DFT results

SnPbO2 (P4mm), 1 + 1 superlattice
functional: rev-vdW-DF2
volume: 19.0 Å³ per atom

Mo6MgCd (P-4m2), 2 + 2 superlattice
functional: HSE06
volume: 15.8 Å³ per atom

rutile WO2 (P42/mnm)
functional: SCAN+rVV10
volume: 11.0 Å³ per atom
expt.: WO2 (P21/c): volume = 11.09 Å³/atom (diffraction)

ZrPdPtSiGe (C222), 2 + 2 superlattice
functional: PBEsol
volume: 16.3 Å³ per atom

CsCu2Cl2I (P21/m)
functional: SevenNet-l3i5 (machine-learned potential)
remark: doubtful: it relaxed to a cell whose proportions differ from the given one's by over 8%
volume: 31.2 Å³ per atom

TiNbMoRu4Ag (P4mm), 2 + 2 superlattice
functional: PBEsol
volume: 14.8 Å³ per atom

Sc4AuAg2Cd (R-3m)
functional: r²SCAN+D3(BJ)
volume: 19.8 Å³ per atom

In2SeS (P4/nmm), 2 + 2 superlattice
functional: r2SCAN
volume: 23.8 Å³ per atom